{"formula": "orthorhombic HfPtS2Se2 (110)", "sg": "Imm2", "case": "10.6 Å slab", "xc": "HSE06+D3(BJ)-ATM", "EA [eV]": 5.29}
{"formula": "beta-Ga2O3 (100)", "case": "6.0 Å slab", "lab value": "electron affinity 4 eV (single crystal, (100) face, photoemission spectroscopy)", "xc": "GGA-PBE", "EA [eV]": 4.95}
{"formula": "YScN2", "case": "(110) film, parent-cubic {100} orientation, thickness of about 10 Å, with replacement of the outermost yttrium by gallium", "xc": "revTPSS", "EA [eV]": 4.42}
{"formula": "hexagonal Mg4SSe3 (11-20)", "sg": "P-6m2", "case": "8.9 Å slab", "xc": "r²SCAN", "EA [eV]": 2.78}